1. NaS in C2/m: rSCAN volume 21 Å³ per atom [lab value: NaS (R-3m): volume = 26.23 Å³/atom (diffraction)]
2. ZrTiNbN3 in P3m1: DFT-r2SCAN volume 11 Å³ per atom
3. Nb3IrNi2 in P4/mmm: DFT-r2SCAN density of states within about 0.2 eV of the Fermi level 0.892 states/eV per atom
4. La2AgZn3 in P-6m2: DFT-HSE06 volume 24 Å³ per atom
5. BaSrCa2O2S2 in P3m1: DFT-HSE06 (remark: without LO-TO splitting) highest zone-center phonon frequency 560 cm⁻¹
6. Al5P2Sb2As in P1: DFT-PBEsol volume 24 Å³ per atom
7. Cu2CdSiS4 in I-42m: DFT-r2SCAN volume 19 Å³ per atom [lab value: Cu2CdSiS4 (Pmn21): volume = 19.24 Å³/atom (diffraction)]
8. Sr5MgS6 in C2/m, +2.4% [010] uniaxial strain, lateral dimensions fixed: HSE06+BSE refractive index at 589 nm with excitons 2.369
9. Pb5SnS5Te in P3m1, -3% biaxial strain in the (11-20) plane: DFT-HSE06 density of states within about 0.4 eV of the Fermi level 0.035 states/eV per atom
10. HfO2 in P42/nmc, +1.2% biaxial strain in the (100) plane: SCAN+rVV10 volume 11 Å³ per atom [lab value: unstrained HfO2 (P21/c): volume = 11.53 Å³/atom (diffraction)]
11. TiVN in P4/nmm: DFT-r2SCAN density of states within about 0.2 eV of the Fermi level 0.449 states/eV per atom
12. MgS in R3m: DFT-r2SCAN volume 23 Å³ per atom [lab value: MgS (Fm-3m): volume = 17.61 Å³/atom (diffraction)]
13. Mg3Zn2O5 in Immm: DFT-PBEsol lowest optical phonon at the zone centre (negative if imaginary) 127.0 cm⁻¹, mean lattice thermal conductivity at 300 K 11.96 W/(m K), mean lattice thermal conductivity at 300 K with a single isotope of each element 12.18 W/(m K)
14. TiPtSi in F-43m: DSH calculated band gap 1.5 eV
15. RbNaCdSnCl6 in R3: DD-r2SCANH calculated band gap 4.6 eV
16. Ba2InO3F in P4/nmm, (001) in-plane biaxial strain of +2%: DFT-PBEsol energy relative to the unstrained cell 6.171 meV/atom, mean in-plane stress, positive in tension 2.805 GPa